{"compound": "Ca3CdTe4", "space_group": "P-43m", "method": "HSE06", "calculated band gap [eV]": 2.76}
{"compound": "AgMg2InSe4", "space_group": "Cm", "method": "Boltzmann equation in r²SCAN", "coherence fraction κC/(κP + κC) at 300 K from r2SCAN BTE calculations [%]": 8.13, "κL,max/κL,min at 300 K (r2SCAN, BTE)": 1.81, "lowest directional κL at 300 K (r2SCAN, phonon BTE) [W m-1 K-1]": 0.94, "r2SCAN average phonon linewidth-to-frequency ratio at 300 K [%]": 3.9, "Tr(κL)/3 at 300 K from DFT (r2SCAN) and the Boltzmann transport equation [W m-1 K-1]": 1.27}
{"compound": "Ga2Te5", "space_group": "I4/m", "method": "HSE06", "calculated Eg^dir [eV]": 1.55, "bandgap calculated with spin–orbit coupling (SOC) [eV]": 1.44, "expt.": "Ga2Te5 (I4/m): smallest direct gap 1.36 eV (film, optical absorption corrected for scattering)"}
{"compound": "Sr6N3I2Br", "space_group": "P-3m1", "method": "r2SCAN", "B0 [GPa]": 47}
{"compound": "Heusler YCu2In", "space_group": "Fm-3m", "method": "r2SCAN", "D_calc [g/cm³]": 7.65, "energy relative to the most stable decomposition products [meV atom⁻¹]": 42, "cohesive energy [eV/atom]": 3.94, "total density of states (TDOS) at EF [per eV per atom]": 0.33}
{"compound": "InO(OH)", "space_group": "Pmn21", "method": "r2SCAN", "D_calc [g/cm³]": 6.12, "energy relative to the most stable decomposition products [meV atom⁻¹]": -3, "cohesive energy [eV/atom]": 4.18, "expt.": "density 6.25 g/cm³ (X-ray density)"}
{"compound": "RuPSe", "space_group": "P21/c", "method": "a photodiode's simulation (drift-diffusion, with HSE06's gap and carriers and r²SCAN's spectrum)", "bandwidth-efficiency product [GHz]": 0.00}
{"compound": "Na2MgSnS4", "space_group": "C2", "method": "r2SCAN", "ε_inf": 4.48}
{"compound": "ZnBeO2", "space_group": "I-42d", "system": "temperature: 300, bands: hse06, carriers: electrons, doping: 18", "method": "AMSET without the carriers' screening of phonons (r²SCAN's bands fitted to HSE06's, without spin-orbit coupling)", "thermopower from AMSET for 10¹⁸ cm⁻³ electron doping at 300 K [μV K⁻¹]": -325, "peak n-type thermoelectric power factor S²σ at 300 K from AMSET [μW/(cm K²)]": 2.3, "peak n-type thermoelectric power factor S²σ at 300 K along the most favorable axis, from AMSET [μW/(cm K²)]": 2.3, "AMSET peak σS² along the most favourable axis divided by σS² along the least favourable axis at equal n-type doping and 300 K": 1.1, "peak dimensionless figure of merit for electron carriers at 300 K with an assumed phonon thermal conductivity κph": 0.07}
{"compound": "ordered Hg0.25Cd0.75Se", "space_group": "P-43m", "method": "HSE06 with spin-orbit coupling", "calculated band gap [eV]": 0.93}
{"compound": "ordered Mg0.5Cd0.5Zr", "space_group": "P4mm", "method": "r2SCAN", "D_calc [g/cm³]": 6.00, "energy relative to the most stable decomposition products [meV atom⁻¹]": 7, "cohesive energy [eV/atom]": 3.64, "total density of states (TDOS) at EF [per eV per atom]": 0.74}
{"compound": "Zn3Ni4Sb2O12", "space_group": "C2/c", "method": "Meep, on r²SCAN+U with the gap of HSE06", "wire-grid polarization extinction ratio (PER) at 248 nm [dB]": 5.7, "transmittance of the wire-grid polarizer at 248 nm [%]": 80}
{"compound": "corundum (Al2O3)", "method": "derived from AMSET without the carriers' screening of phonons (r²SCAN's bands fitted to HSE06's, with spin-orbit coupling), and from the phonons' Boltzmann equation (r²SCAN)", "ZT_max (p-type, T = 600 K, κph scaled from 300 K)": 0.0224}
{"compound": "FeSi", "space_group": "Pm-3m", "method": "r²SCAN+DMFT at 600 K with a fixed double counting, paramagnetic, with an assumed rate for phonons", "remark": "with mostly assumed scattering", "ρ (paramagnetic, DMFT, T = 600 K) [micro-ohm cm]": 69, "S(600 K) from paramagnetic DMFT [μV K⁻¹]": 79}
{"compound": "ZnInAlSe4", "space_group": "I-4", "method": "HSE06", "calculated band gap [eV]": 2.47}
{"compound": "Ba2AsCl", "space_group": "R-3m", "method": "HSEsol", "calculated Eg^dir [eV]": 1.68, "bandgap calculated with spin–orbit coupling (SOC) [eV]": 1.62, "D_calc [g/cm³]": 4.50, "energy relative to the most stable decomposition products [meV atom⁻¹]": -19}
{"compound": "Ta2BN", "space_group": "Cmcm", "method": "r2SCAN", "formation energy [eV/atom]": -1.02}
{"compound": "HfNbC2", "space_group": "R-3m", "method": "r²SCAN, harmonic", "lowest zone-centre optical mode frequency calculated with r2SCAN (negative if imaginary) [cm-1]": 144, "highest q = 0 phonon frequency from the analytic part of the r2SCAN dynamical matrix [cm-1]": 699, "DFT (r2SCAN) frequency of the lowest-lying period-doubling lattice mode (imaginary taken as negative) [cm-1]": 101, "r2SCAN most negative phonon frequency (0 if no imaginary modes) [cm-1]": 0, "upper limit of the r2SCAN phonon spectrum [cm-1]": 699, "⟨ωph⟩ (r2SCAN) [cm-1]": 372}
{"compound": "(131)-oriented Fe5Pd surface", "space_group": "Cmmm", "method": "r2SCAN", "vacuum work function [eV]": 4.65}
{"compound": "ordered Mg0.5Hg0.25Cd0.25S", "space_group": "I-42m", "method": "r²SCAN+rVV10", "calculated band gap [eV]": 2.02}
{"compound": "(02-21)-oriented Mg3Al2Se6 surface", "space_group": "R3", "method": "r²SCAN+rVV10", "surface energy σ [J/m2]": 0.63}
{"compound": "Mn3TeO6", "space_group": "R-3", "method": "Boltzmann equation in r²SCAN", "coherence fraction κC/(κP + κC) at 300 K from r2SCAN BTE calculations [%]": 14.75, "r2SCAN average phonon linewidth-to-frequency ratio at 300 K [%]": 3.4}
{"compound": "In3VO6", "space_group": "Ia-3", "method": "r²SCAN+U, with PBEsol+U's ε∞", "ω_max(Γ) with LO–TO splitting [cm-1]": 631, "largest principal refractive index": 2.25}
{"compound": "Mn2Cr3O12", "space_group": "P21/c", "method": "r²SCAN+U", "average volume per atom [Å³/atom]": 13.9}